Simulation summary

Task: estimate the DFT-HSE06 result for trigonal silver aluminum disulfide (P3m1, No. 156).
Answer: calculated widest gap near the Fermi level 2.883 eV and calculated gap between filled and empty levels 2.883 eV
In experiments on AgAlS2 (chalcopyrite, I-42d), the band gap is 3.13 eV.

Task: estimate the DFT-PBE result for a Tl-on-Ge substitution in a sheet of germanium monoselenide (12.5% Tl substitution).
Answer: calculated widest gap near the Fermi level 0.605 eV and calculated gap between filled and empty levels 0.000 eV

Task: estimate the DFT-PBE result for a Sb-on-Te substitution in a sheet of WSTe (8.33% Sb substitution).
Answer: calculated widest gap near the Fermi level 1.060 eV and calculated gap between filled and empty levels 0.000 eV

Q: What does r2SCAN+rVV10 give for trigonal germanium(IV) nitride (P31c, No. 159)?
A: The calculated widest gap near the Fermi level is 2.595 eV and the calculated gap between filled and empty levels is 2.595 eV.

Q: What does DFT-PBE give for a neutral Zr-on-Ge antisite (site 2 of 2) in HfZrGe2O8 (I-4) (24-atom cell)?
A: The calculated widest gap near the Fermi level is 3.940 eV and the calculated gap between filled and empty levels is 3.940 eV.

Task: estimate the DFT-r2SCAN result for a neutral Sb vacancy in Al2AsSb (P-4m2) (32-atom cell).
Answer: calculated widest gap near the Fermi level 0.686 eV and calculated gap between filled and empty levels 0.000 eV

Task: estimate the r2SCAN+rVV10 result for a neutral N vacancy defect (site 5 of 5) in monoclinic Al2B3N5 (Cm, No. 8) (30 atoms per supercell).
Answer: calculated widest gap near the Fermi level 1.274 eV and calculated gap between filled and empty levels 0.839 eV

Q: What does HSEsol give for cubic Ba2ZnMoO6 (Fm-3m, No. 225)?
A: The calculated widest gap near the Fermi level is 3.545 eV and the calculated gap between filled and empty levels is 3.545 eV.

Q: What does DFT-r2SCAN give for a neutral Cu interstitial defect in trigonal ordered Sn0.2Si0.8C (P3m1, No. 156) (30 atoms per supercell)?
A: The calculated widest gap near the Fermi level is 0.794 eV and the calculated gap between filled and empty levels is 0.000 eV.

Q: What does vdW-DF-C09 give for monoclinic ordered Mg0.25Cd0.5Zn0.25O (Pm, No. 6)?
A: The calculated widest gap near the Fermi level is 0.529 eV and the calculated gap between filled and empty levels is 0.529 eV.

Task: estimate the PBE0@PBE result for a neutral Xe interstitial in BeCd3Zn2S6 (P3m1) (36-atom cell).
Answer: calculated widest gap near the Fermi level 2.753 eV and calculated gap between filled and empty levels 2.753 eV

Q: What does HSEsol give for a F-on-O substitution (next to 2 Zr) in rhombohedral ordered La2Hf0.5Zr1.5O7 (R-3m, No. 166) (1/28 substitution)?
A: The calculated widest gap near the Fermi level is 3.490 eV, the calculated gap between filled and empty levels is 1.512 eV, the net spin moment of the cell is 1 μB and the largest spin moment on one atom is 0.084 μB.

Q: What does PBE0 give for orthorhombic CsNbWO6 (Imma, No. 74)?
A: The calculated widest gap near the Fermi level is 4.824 eV and the calculated gap between filled and empty levels is 4.824 eV.
In the lab, CsNbWO6 (alloy, Fd-3m) shows a band gap of 3.5 eV (diffuse reflectance).

Q: What does PBE+D3(BJ) give for NaSbSeTe (Pmn21) (remark: doubtful: the k-points may have missed a band edge, or a crossing of bands)?
A: The calculated widest gap near the Fermi level is 0.377 eV and the calculated gap between filled and empty levels is 0.377 eV.

Task: estimate the GFN1-xTB (tight binding) result for B substituting for C in rhombohedral graphite (C) (R-3m) (6.25% B).
Answer: calculated widest gap near the Fermi level 0.206 eV and calculated gap between filled and empty levels 0.000 eV
In experiments on undoped C (diamond), the band gap is 5.5 eV (indirect, CVD diamond, EELS).

Task: estimate the DFT-HSE06 result for rhombohedral ordered PbS0.5Se0.5 (R-3m, No. 166).
Answer: calculated widest gap near the Fermi level 0.730 eV and calculated gap between filled and empty levels 0.730 eV
In the lab, PbS0.5Se0.5 (alloy, Fm-3m) shows a band gap of 0.33 eV (300 K).

Q: What does LAK give for Hf2ZrTiO8 (I-42m)?
A: The calculated widest gap near the Fermi level is 3.964 eV and the calculated gap between filled and empty levels is 3.964 eV.

Q: What does DFT-PBEsol give for a N-on-O substitution (site 1 of 4) in orthorhombic ordered Ba0.5Sr0.5TiO3 (Amm2, No. 38) (1/18 substitution)?
A: The calculated widest gap near the Fermi level is 1.016 eV and the calculated gap between filled and empty levels is 0.400 eV.
In the lab, Ba0.5Sr0.5TiO3 (alloy, Pm-3m) shows an optical gap of 3.2 eV (film, spin-coated at 8000 rpm on Si, annealed at 850 C, Tauc plot from reflectance).

Q: What does HSE06@PBE give for neutral antisite Si on the Ge sublattice (site 2 of 2) in monoclinic ordered Ge0.75Si0.25 (C2/m, No. 12) (32-atom supercell under +0.8% (100) biaxial strain ({111} of the parent cubic lattice))?
A: The calculated widest gap near the Fermi level is 0.780 eV and the calculated gap between filled and empty levels is 0.780 eV.

Task: estimate the PBE+D3 result for a neutral Mg vacancy defect in perovskite potassium magnesium trifluoride (Pm-3m, No. 221) (40 atoms per supercell).
Answer: calculated widest gap near the Fermi level 7.338 eV and calculated gap between filled and empty levels 0.000 eV

Task: estimate the PBE0@PBE result for a Se-on-F substitution in rocksalt lithium fluoride (1/16 substitution).
Answer: calculated widest gap near the Fermi level 4.934 eV, calculated gap between filled and empty levels 2.893 eV, net spin moment of the cell 1 μB and largest spin moment on one atom 0.351 μB
As measured, undoped LiF (rock salt, Fm-3m) has a band gap of 13.7 eV (mostly low-temperature values).

Q: What does DFT-PBEsol give for a Nb-on-W substitution in tetragonal tungstic oxide (P4/nmm, No. 129) (25% Nb substitution)?
A: The calculated widest gap near the Fermi level is 1.052 eV and the calculated gap between filled and empty levels is 0.000 eV.
As measured, undoped WO3 (P21/c) has a band gap of 2.62 eV.

Q: What does HSE06@PBE give for a Hf-on-Zr substitution (next to 6 O) in orthorhombic Zr2O3Se (Pmm2, No. 25) (1/8 substitution)?
A: The calculated widest gap near the Fermi level is 2.554 eV and the calculated gap between filled and empty levels is 2.554 eV.

Q: What does LDA (VWN) give for monoclinic Ge4OS3 (Pm, No. 6)?
A: The calculated widest gap near the Fermi level is 0.857 eV and the calculated gap between filled and empty levels is 0.857 eV.